Task: estimate the TASK result for SiO2 (space group C222_1) (shear strain of +1.2% between the [100] and [010] directions).
Answer: calculated smallest direct gap 8.758 eV
As measured, unstrained SiO2 (P42/mnm) has an optical gap of 8.75 eV (single crystal, 290 K, optical absorption threshold).

Task: estimate the HSE result for Cs2SeI4 (space group I4/mmm) ((001) biaxial strain, ε = +1.5%).
Answer: calculated smallest direct gap 2.421 eV

Q: What does rSCAN give for cubic CsO4Cl?
A: The calculated smallest direct gap is 6.154 eV.

Task: estimate the GGA-PBEsol result for LaLuNb2O8 (space group Cm) (-1% biaxial strain in the (001) plane).
Answer: calculated smallest direct gap 3.115 eV

Task: estimate the HSE result for ordered Ga0.6Al0.4N (space group I-4m2).
Answer: calculated smallest direct gap 3.786 eV
In experiments on Ga0.6Al0.4N (alloy, wurtzite, P63mc), the band gap is 4.22 eV (film, 295 K, optical transmission).

Q: What does r2SCAN0 give for Sc5Ga3N8 (space group Pmmm)?
A: The calculated smallest direct gap is 2.782 eV.

Task: estimate the HSE result for Ca4H6BrCl (space group C2/m) (+0.75% biaxial strain in the (010) plane).
Answer: calculated smallest direct gap 2.794 eV

Task: estimate the HSE result for K3CdH5 (space group I4/mcm).
Answer: calculated smallest direct gap 4.635 eV